First-principles data

Calculations on NaCl-type CaTe with GW (G0W0@PBE) yield a computed E_gap of 2.75 eV. Experiment gives it an optical gap of 4.1 eV. With hybrid DFT (HSE06), we obtain for InAl3P4 in P-4m2 (on the lattice of InGa3P4) a computed E_gap of 2.20 eV.